Computed values

LuS (100) (Fm-3m) deposited on CaSnO<sub>3</sub> (001) (Pnma) was studied in r²SCAN+rVV10 with HSE06 band edges (remark: this method failed a lab check: a barrier's change between two metals on one substrate), where its electron barrier equals 0.0502 eV and its hole barrier equals 4.16 eV.
Pmn21 Cu2ZnSiS4(010) on Fdd2 Sr3As4(010) was studied in r²SCAN+rVV10, where its work of separation equals 0.579 J/m², its shortest distance across equals 2.38 Å and its interface dipole equals 0.788 eV.
Within r²SCAN+rVV10, the CoSi (100) (P2<sub>1</sub>3)/LiC (112) (Immm) interface is found to have a shortest distance across of 1.81 Å and an interface dipole of 0.768 eV.
Within r2SCAN, the (103) facet of PrRh2Si2 (I4/mmm) is found to have a surface energy of 1.54 J/m².
the BiO<sub>2</sub> (100) (C2/c)/Cu<sub>2</sub>ZnSnS<sub>4</sub> (001) (I-4) heterojunction, coincidence cell 3 was studied in r²SCAN+rVV10 with HSE06 band edges, where its valence offset (film less substrate) equals -1.25 eV and its conduction offset (film less substrate) equals -0.267 eV.
P63/mmc PtSn(10-10) on P4/nmm SnO(001) was studied in r²SCAN+rVV10, where its shortest distance across equals 2.95 Å and its interface dipole equals 0.691 eV.
Within HSE06 + SOC, In<sub>0.375</sub>Ga<sub>0.625</sub>As<sub>0.9375</sub>Sb<sub>0.0625</sub>/AlAsSb (Sb fraction 0.3125), strained to InAs<sub>0.6875</sub>P<sub>0.3125</sub> (110) is found to have an electron barrier from the first layer into the second of 1.11 eV, a hole barrier from the first layer into the second of 0.189 eV, a calculated first layer's gap of 0.131 eV and a calculated second layer's gap of 1.43 eV.
Within r²SCAN+rVV10 with HSE06 band edges, TaSi<sub>2</sub> (10-10) (P6<sub>4</sub>22) deposited on Ca<sub>3</sub>SnO (110) (Pm-3m), coincidence cell 2 (remark: this method failed a lab check: a barrier's change between two metals on one substrate) is found to have an electron barrier of 0.521 eV and a hole barrier of -0.280 eV.
the RuAl (100) (Pm-3m)/ZnSiO<sub>3</sub> (110) (C2/c) interface, coincidence cell 2 was studied in r²SCAN+rVV10 (remark: this method failed a lab check: work of separation), where its work of separation equals 1.87 J/m².
Within r²SCAN+rVV10, a ZrNBr/HfNBr van der Waals heterostructure is found to have a binding energy of 14.1 meV/Å², a spacing of 3.50 Å and an interface dipole of 0.00368 eV.
Within r²SCAN+rVV10, the YPd<sub>3</sub> (111) (Pm-3m)/WS<sub>2</sub> (0001) (P6<sub>3</sub>/mmc) interface is found to have a shortest distance across of 2.55 Å and an interface dipole of -0.516 eV.
a SrFI/MoTeSe van der Waals heterostructure was studied in r²SCAN+rVV10 with HSE06 band edges, where its electron barrier from the lower sheet into the upper equals 2.36 eV.
Within r²SCAN+rVV10, the Ti (0001) (P6<sub>3</sub>/mmc)/Nd<sub>2</sub>O<sub>2</sub>S (0001) (P-3m1) interface (remark: this method failed a lab check: work of separation) is found to have a work of separation of 2.36 J/m².
Within r2SCAN, C<sub>2</sub>V<sub>5</sub> (C2/c, no. 15) is found to have a net moment of 0.00 μB per atom.
the CuI (10-10) (P6<sub>3</sub>mc)/SnO<sub>2</sub> (110) (P4<sub>2</sub>/mnm) heterojunction was studied in r²SCAN+rVV10 with HSE06 band edges, where its valence offset (film less substrate) equals 2.59 eV and its conduction offset (film less substrate) equals 2.33 eV.
Within r²SCAN+rVV10 with HSE06 band edges, the BeTe (110) (F-43m)/ZnO (11-20) (P6<sub>3</sub>mc) heterojunction is found to have a valence offset (film less substrate) of 2.28 eV and a conduction offset (film less substrate) of 2.14 eV.
InAs/AlSb, strained to In<sub>0.046</sub>Al<sub>0.954</sub>Sb (110) was studied in HSE06 + SOC, where its electron barrier from the first layer into the second equals 1.57 eV, its hole barrier from the first layer into the second equals -0.140 eV, its calculated first layer's gap equals 0.100 eV and its calculated second layer's gap equals 1.53 eV. Experiment gives the interface of AlSb with InAs a conduction band offset of 1.35 eV (AlSb's edge is the higher, InAs Gamma minimum to AlSb X minima) and a valence band offset of 0.13 eV (AlSb's edge is the higher, (001) face).
Within r²SCAN+rVV10, the TiAl (001) (P4/mmm)/Ta<sub>2</sub>N (10-10) (P-31m) interface is found to have a work of separation of 4.75 J/m², a shortest distance across of 2.05 Å and a contact potential of 0.369 eV.
Within r²SCAN+rVV10 with HSE06 band edges, the LiF (100) (Fm-3m)/C (100) (Fd-3m) heterojunction is found to have a valence offset (film less substrate) of -2.24 eV and a conduction offset (film less substrate) of 4.30 eV.
Within r²SCAN+rVV10 with HSE06 band edges, the CdTe (110) (F-43m)/CaO (100) (Fm-3m) heterojunction, coincidence cell 2 is found to have a valence offset (film less substrate) of 0.874 eV and a conduction offset (film less substrate) of -3.15 eV.
AlN/AlGaN (Al fraction 0.0625), strained to Al<sub>0.0625</sub>Ga<sub>0.9375</sub>N (0001) was studied in HSE06 + SOC, where its electron barrier from the first layer into the second equals -1.29 eV, its calculated first layer's gap equals 5.11 eV and its calculated second layer's gap equals 3.36 eV.
P-4m2 InGaP2(100) [zincblende (110)] on Fm-3m CaSe(100) was studied in r²SCAN+rVV10 with HSE06 band edges, where its valence offset (film less substrate) equals 0.415 eV and its conduction offset (film less substrate) equals -0.651 eV.
Within r²SCAN+rVV10, the Pt (111) (Fm-3m)/ScPt<sub>3</sub> (111) (Pm-3m) interface is found to have a work of separation of 4.46 J/m², a shortest distance across of 2.78 Å and a contact potential of 0.895 eV.
Within r2SCAN, SbSiTe3 (R-3) is found to have a calculated band gap of 0.84 eV. As measured, it has a band gap of 0.6 eV (powder, optical absorption edge).